rVV10 run on C7H8N4S (P21), under an applied pressure of 1 GPa (remark: doubtful: the cell isn't fully relaxed) finished: volume = 9.4 Å³ per atom [experiment: C7H8N4S (P21) at ambient pressure: volume = 10.49 Å³/atom (296 K, diffraction)]
r2SCAN+D3(BJ) run on CuAu-ordered CuInS2, (001) in-plane biaxial strain of +1.6% finished: volume = 21.1 Å³ per atom [experiment: unstrained CuInS2 (I-42d): volume = 21.22 Å³/atom (diffraction)]